Computed values

At the PET-OMAD-S (machine-learned potential) level, a neutral N vacancy in Zr8C4N3O (R-3m) (32-atom cell, from the pure elements) shows a ΔE<sub>f</sub> of 3.48 eV.
At the MACE-MPA-0 (machine-learned potential) level, Ti substituting for V in Ta2V3Co (R-3m) (1 in 12) shows a substitution energy E<sub>sub</sub> of 0.47 eV.
According to optB88-vdW, BaAg2Ge2 (I4/mmm) has an electronic density of states near the Fermi level (within about 0.4 eV) of 0.382 states/eV per atom.
At the MACE-MPA-0 (machine-learned potential) level, the (100) surface of Pd7Ni5 (C2/m) (16.3 Å film) shows a surface energy σ of 1.64 J m⁻².
At the optPBE-vdW level, the Ga<sub>Si</sub> defect in β-strontium orthosilicate (1/4 substitution) shows a net μ<sub>spin</sub> per cell of 1 μ_B and a maximum spin magnetic moment on a single atom of 0.436 μ_B.
According to SevenNet-0+D3(BJ) (machine-learned potential), the Va<sub>Se</sub><sup>×</sup> defect (site 2 of 2) in Zn<sub>6</sub>S<sub>3</sub>Se<sub>2</sub>Te (P3m1) (relative to the pure elements, supercell of 36 atoms) has a ΔE<sub>f</sub> of 3.91 eV.
As measured, bulk BeGeN2 (Pmc21) has a band gap of 4.9 eV (powder, diffuse reflectance). At the DFT (PBEsol) level, BeGeN<sub>2</sub>(010) surface (Pna2<sub>1</sub>) (11.8 Å thick) shows a theoretical minimum vertical band gap of 2.575 eV.
According to hybrid DFT (HSE06), a neutral Na vacancy in Na2FeSe2 (Ibam) (30-atom cell) (remark: not the ground state) has a net μ<sub>spin</sub> per cell of 25 μ_B and a maximum spin magnetic moment on a single atom of 3.683 μ_B.
At the TM level, the Co<sub>Ir</sub> defect in ZnIrMg<sub>4</sub> (I4/mcm) (1/8 substitution) shows an electronic density of states near the Fermi level (within about 0.4 eV) of 0.425 states/eV per atom.
According to DFT (PBEsol), the Se<sub>Ga</sub><sup>×</sup> defect in GaZrSe (P4/nmm) (relative to the pure elements, supercell of 24 atoms) has a ΔE<sub>f</sub> of -1.35 eV.
At the optPBE-vdW level, MnCu<sub>4</sub>Se<sub>4</sub>(001) surface (I-42m) (5.6 Å thick) (remark: doubtful: it includes the strain energy of another functional's geometry) shows a surface energy σ of 0.61 J m⁻².
According to hybrid DFT (HSE06), the Zr<sub>Gd</sub> defect in GdH<sub>2</sub>O<sub>2</sub>Cl (P2<sub>1</sub>/m) (1/4 substitution) (remark: doubtful: the result may owe much to the strain of another method's geometry) has a theoretical widest DOS gap near the Fermi level E<sub>F</sub> of 4.370 eV and a theoretical electronic gap between occupied and empty levels of 1.631 eV.